Computed values

| Compound | Symmetry | Case | Functional | Remark | Result | experimental value |
|---|---|---|---|---|---|---|
| kyanite (Al₂SiO₅) | - | -1.5% uniaxial strain along [010] | r2SCAN | - | average volume per atom 9.1 A^3/atom | unstrained Al2SiO5 (P-1): volume 9.19 Å³/atom (diffraction) |
| MnRhO₄ | P2₁ | - | rVV10 | without LO-TO splitting | ω_max(Γ) 551 cm-1 | - |
| TiWSe₄ | P2/m | - | rVV10 | - | electronic DOS in a window of about ±0.2 eV centered on the Fermi energy 0.621 states/eV per atom; G_H 26.79 GPa; VRH-averaged elastic modulus E 66.72 GPa; Hill-averaged Poisson ratio 0.245 | - |
| Hf6MoCu | Pmmm | - | BEEF-vdW | - | electronic DOS in a window of about ±0.2 eV centered on the Fermi energy 1.084 states/eV per atom | - |
| Pt₂NiAgCo₈ | P2/m | +1% uniaxial strain along [010] | PBEsol | - | unit cell dimension a 5.134 Å; lattice constant b 3.597 Å; lattice constant c 8.115 Å; D_calc 11.99 g cm⁻³; average nearest-neighbor distance ⟨d_NN⟩ 2.450 Å; shortest bond length from Ag to its first coordination sphere 2.567 Å | - |
| BiO₂ | C2/c | - | PET-OMat-S (machine-learned potential) | - | average volume per atom 14.9 A^3/atom | volume 13.98 Å³/atom (diffraction) |
| Y₂WMoGe₂C | Cm | - | r2SCAN | - | average volume per atom 18.1 A^3/atom | - |
| Al2WO6 | P-31m | - | HSE06 | - | heat of formation -2.66 eV per atom | - |
| Sc3Ga2Al3P8 | Cmm2 | - | r2SCAN | - | longest Al–neighbour distance in the first coordination sphere 2.386 Å | - |
| orthorhombic MnAl₆ | - | -0.75% uniaxial strain along [001] | PET-OMAD-S (machine-learned potential) | - | E_strain 0.324 meV atom⁻¹; uniaxial normal stress (compression negative) -0.952 GPa | - |
| Ti₄O₅ | I4/m | +2% biaxial strain in the (001) plane | PBEsol | - | electronic DOS in a window of about ±0.2 eV centered on the Fermi energy 0.489 states/eV per atom; E_strain 11.31 meV atom⁻¹; average in-plane stress (σ_xx + σ_yy)/2 (tensile > 0) 8.739 GPa | - |
| WSi2 | Pnma | +1.6% biaxial strain in the (001) plane, other dimensions held | PET-OMat-S (machine-learned potential) | - | E_strain 9.971 meV atom⁻¹; average in-plane stress (σ_xx + σ_yy)/2 (tensile > 0) 6.691 GPa | - |
| Pt₇Ge₃Si | P-6m2 | on the lattice of Ni7Ge3Si | HSE06 | - | computed band gap 0.00 eV | - |
| Sr₅N₂Se₂ | C2/m | +3% biaxial strain in the (001) plane | GLLB-SC | - | computed band gap 2.39 eV | - |
| Ti₉O₁₇ | P-1 | - | PBEsol | - | electronic DOS in a window of about ±0.4 eV centered on the Fermi energy 0.492 states/eV per atom | - |
| CuV2O6 | Amm2 | - | B3PW91 | - | magnetization M 0.11 μB per atom | - |
| EuCu₂Ga₂ | P4/nmm | - | MACE-MPA-0 (machine-learned potential) | - | heat of formation -0.35 eV per atom | - |
| MnFe3PdPt5 | Pmm2 | - | LDA | not the ground state | magnetization M 1.35 μB per atom | - |
| Ne | Fm-3m | - | LDA | - | average volume per atom 14.3 A^3/atom | - |
| Al3GaGe4Se4 | R-3m | - | r2SCAN+D3(BJ) | - | heat of formation -0.54 eV per atom | - |
| CoPt₂Ni₉ | P-3m1 | +1% biaxial strain in the (0001) plane, other dimensions held | HSE06 | - | electronic DOS in a window of about ±0.4 eV centered on the Fermi energy 0.291 states/eV per atom; spin polarization ratio near the Fermi energy -39.93 %; largest single-site spin moment (m_max) 2.107 μ_B | - |
| SrO₂ | Pnma | +1.6% biaxial strain in the (001) plane, other dimensions held | r2SCAN | - | computed band gap 2.91 eV | - |
| Ti3Au2In | P4/mmm | - | PBEsol | - | electronic DOS in a window of about ±0.2 eV centered on the Fermi energy 1.143 states/eV per atom; spin polarization ratio near the Fermi energy 0.04 % | - |
| C₁₂H₄I₄Te₂S₄ | P-1 | - | r2SCAN+D3(BJ) | doubtful | harmonic mean of the directional hole effective masses 0.758 m0 | - |